DFT results

r²SCAN gives PdPt5GeSi5 (space group P4mm, No. 99) a lattice constant a of 3.448 Å and a lattice constant c of 14.87 Å.

GGA-PBEsol gives Zr2PtZn intermetallic (space group P4mm, No. 99) a lattice constant a of 3.348 Å and a lattice constant c of 6.463 Å.

r2SCAN+rVV10 gives ordered MoSSe0.5Te0.5 (space group P3m1, No. 156) a lattice constant a of 3.295 Å and a lattice constant c of 26.05 Å.

r2SCAN+D3(BJ) gives a vanadium atom occupying a Mo lattice site in niobium molybdenum selenide NbMoSe4 (space group P-6m2, No. 187) (1 in 4) (remark: doubtful: the cells may differ in a second way, such as a distortion that only some of them made, so their differences needn't come from the stated change) a lattice constant a of 3.389 Å, a lattice constant c of 12.84 Å and a change in volume per atom of 0.051 %.

r²SCAN gives a Zn atom occupying an Al lattice site (Zn_Al) (site 2 of 4) in ordered AlAs0.875Sb0.125 (space group C2, No. 5) (1 in 16) a lattice constant a of 12.80 Å, a lattice constant b of 5.739 Å, a lattice constant c of 11.48 Å, a mean distance from the doped site to its 4 nearest neighbours of 2.491 Å and a change in volume per atom of -0.159 %.

r²SCAN predicts that Ga substituting for Hg in Cd3HgS4 (space group Amm2) (1 in 4) has a lattice constant a of 4.194 Å, a lattice constant b of 8.300 Å, a lattice constant c of 11.70 Å, a mean distance from the doped site to its 4 nearest neighbours of 2.315 Å and a change in volume per atom of -0.681 %.

r²SCAN gives In4Ga2P3As3 (space group Cm) a lattice constant a of 21.53 Å, a lattice constant b of 4.141 Å, a lattice constant c of 7.185 Å, a density of 5.038 g/cm³, a mean distance to the nearest neighbour of 2.483 Å and a β of the conventional cell of 109.5 °.

Measurements on LuAlO3 (perovskite, Pnma) find a density of 8.34 g/cm³ (single crystal). GGA-PBE gives the lutetium aluminum oxide LuAlO3 (space group R3c, No. 161) a lattice constant a of 5.267 Å, a lattice constant c of 12.98 Å, a density of 7.985 g/cm³, a mean distance to the nearest neighbour of 1.957 Å and a mean distance from Al to its 6 nearest neighbours of 1.922 Å.

GGA-PBEsol predicts that CoRu (space group R-3m) has a lattice constant a of 2.581 Å, a lattice constant c of 12.38 Å, a density of 11.16 g/cm³, a mean distance to the nearest neighbour of 2.545 Å and a shortest distance between two atoms of 2.545 Å.

GGA-PBEsol predicts that PdSeS (space group Pca21, No. 29) has a lattice constant a of 5.719 Å, a lattice constant b of 5.625 Å, a lattice constant c of 7.402 Å, a density of 6.066 g/cm³, a mean distance to the nearest neighbour of 2.278 Å and a shortest distance between two atoms of 2.252 Å.

GGA-PBE gives a Bi atom occupying a Cd lattice site (Bi_Cd) (4-fold site) in inverse spinel Cd2SnO4 (space group Imma, No. 74) (1 in 8) a lattice constant a of 6.687 Å, a lattice constant b of 6.585 Å, a lattice constant c of 9.577 Å, a mean distance from the doped site to its 4 nearest neighbours of 2.277 Å and a change in volume per atom of 2.703 %.

GGA-PBEsol gives a Co atom occupying a Cu lattice site (Co_Cu) in Cu3Sn intermetallic (space group P63/mmc, No. 194) (16.7% Co) a lattice constant a of 5.436 Å, a lattice constant c of 4.262 Å, a mean distance from the doped site to its 12 nearest neighbours of 2.662 Å and a change in volume per atom of -2.669 %.

Measurements on TiAl2 (Cmmm) find a = 3.959, b = 12.094 Å (diffraction, on the paper's own axes). GGA-PBEsol gives ZrGa2-type TiAl2 a lattice constant a of 3.904 Å, a lattice constant b of 12.07 Å and a lattice constant c of 3.963 Å.

GGA-PBEsol predicts that Hf2Ti6CN7 (space group I4/mmm, No. 139) has a lattice constant a of 6.093 Å and a lattice constant c of 8.622 Å.

r²SCAN gives ordered Hf0.25Ti0.25Zr0.5O2 (space group I-42m, No. 121) a lattice constant a of 5.033 Å and a lattice constant c of 10.43 Å.

GGA-PBEsol predicts that a Ru atom occupying a Co lattice site (Ru_Co) in Fe2CoNi intermetallic (space group Pmmm, No. 47) (12.5% Ru) has a lattice constant a of 2.477 Å, a lattice constant b of 3.500 Å, a lattice constant c of 4.977 Å, a mean distance from the doped site to its 12 nearest neighbours of 2.505 Å and a change in volume per atom of 0.167 %.

Experiment gives RhAl (Pm-3m) a density of 8.1 g/cm³ (X-ray). GGA-PBE predicts that RhAl (space group R-3m) has a lattice constant a of 4.243 Å, a lattice constant c of 5.198 Å, a density of 7.983 g/cm³, a mean distance to the nearest neighbour of 2.599 Å and a mean distance from Rh to its 8 nearest neighbours of 2.599 Å.

GGA-PBEsol gives Bi substituting for Ta in TiTaO4 (space group Cmmm) (under -1% of biaxial strain in the (100) plane ({110} on the underlying tetragonal axes), 1 in 4) a lattice constant a of 6.776 Å, a lattice constant b of 6.680 Å, a lattice constant c of 2.954 Å, a mean distance from the doped site to its 6 nearest neighbours of 2.230 Å and a change in volume per atom of 2.009 %.

GGA-PBE gives a Hf atom occupying a Ta lattice site (Hf_Ta) in ordered Ta0.5Nb0.5N (space group P-6m2, No. 187) (1 in 8) a lattice constant a of 2.963 Å, a lattice constant c of 11.57 Å, a mean distance from the doped site to its 6 nearest neighbours of 2.269 Å and a change in volume per atom of 0.522 %.

In the lab, KAg2AsO4 (I-42m) shows a = 5.903, c = 7.082 Å (293 K, diffraction). r²SCAN predicts that KAg2AsO4 (space group I-42m) has a lattice constant a of 5.936 Å, a lattice constant c of 6.943 Å, a density of 5.346 g/cm³, a mean distance to the nearest neighbour of 2.008 Å and a shortest distance between two atoms of 1.702 Å.

GGA-PBEsol gives the copper cadmium tin oxide Cu2CdSnO4 (space group C2/m, No. 12) a lattice constant a of 11.76 Å, a lattice constant b of 3.258 Å, a lattice constant c of 5.913 Å and a β of the conventional cell of 100.5 °.

GGA-PBEsol gives the indium aluminum oxide InAlO3 (space group R3, No. 146) a lattice constant a of 5.254 Å, a lattice constant c of 13.63 Å, a density of 5.803 g/cm³, a mean distance to the nearest neighbour of 1.956 Å and a mean distance from Al to its 6 nearest neighbours of 1.945 Å.

r²SCAN gives O substituting for N (next to 3 Al and 3 Y) in YAl2N3 (space group P21/m) (1 in 12) a lattice constant a of 5.687 Å, a lattice constant b of 3.014 Å, a lattice constant c of 7.468 Å, a mean distance from the doped site to its 6 nearest neighbours of 2.277 Å and a change in volume per atom of -1.195 %.

Experimentally, BaO (Fm-3m) has a = 5.52 Å (sodium chloride structure, 298 K) and a density of 6.09 g/cm³ (halite, calculated from molar volume). r²SCAN predicts that rock-salt BaO (space group Fm-3m) has a lattice constant a of 5.544 Å, a density of 5.977 g/cm³, a mean distance to the nearest neighbour of 2.772 Å and a shortest distance between two atoms of 2.772 Å.

PBE+D3(BJ) predicts that an As atom occupying a S lattice site (As_S) (site 1 of 3) in TiSnS3Se (space group P3m1, No. 156) (16.7% As) has a lattice constant a of 3.596 Å, a lattice constant c of 11.22 Å, a mean distance from the doped site to its 3 nearest neighbours of 2.607 Å and a change in volume per atom of -0.776 %.

GGA-PBEsol gives an Al atom occupying a Cu lattice site (Al_Cu) in nickel copper nitride Ni2Cu2N (space group P4/mmm, No. 123) (25% Al) a lattice constant a of 3.800 Å, a lattice constant c of 3.648 Å, a mean distance from the doped site to its 2 nearest neighbours of 1.944 Å and a change in volume per atom of 1.766 %.

GGA-PBEsol predicts that Li2Mg3As2Se (space group P4/mmm) has a lattice constant a of 3.867 Å and a lattice constant c of 9.860 Å.

GGA-PBE predicts that a Ge atom occupying a Sn lattice site (Ge_Sn) (next to 2 Co and 4 Fe) in FeCo2Sn3 intermetallic (space group Pmma, No. 51) (8.33% Ge) has a lattice constant a of 5.225 Å, a lattice constant b of 4.244 Å, a lattice constant c of 9.239 Å, a mean distance from the doped site to its 6 nearest neighbours of 2.534 Å and a change in volume per atom of -1.759 %.

GGA-PBEsol gives Ge substituting for In (site 2 of 2) in In2Ga3AlN6 (space group Cm) (1 in 6) a lattice constant a of 12.07 Å, a lattice constant b of 3.264 Å, a lattice constant c of 7.786 Å, a mean distance from the doped site to its 4 nearest neighbours of 1.907 Å and a change in volume per atom of -1.063 %.

PBE+D3(BJ) predicts that a P atom occupying a Se lattice site (P_Se) in ordered InTe0.25Se0.25S0.5 (space group P3m1, No. 156) (under -1.5% of biaxial strain in the (0001) plane (on the ordered crystal's own axes), 1 in 4) has a lattice constant a of 3.976 Å, a lattice constant c of 16.45 Å, a mean distance from the doped site to its 3 nearest neighbours of 2.505 Å and a change in volume per atom of -1.666 %.

PBE+D3(BJ) gives Pt3S2Se4 (space group P-3m1, No. 164) a lattice constant a of 3.707 Å and a lattice constant c of 14.33 Å.

GGA-PBEsol predicts that Zr substituting for Ti (site 2 of 2) in Ti5CoIn2N2 (space group I4/mmm) (5% Zr) (remark: not the ground state) has a lattice constant a of 5.895 Å, a lattice constant c of 7.988 Å, a mean distance from the doped site to its 2 nearest neighbours of 2.192 Å and a change in volume per atom of 1.126 %.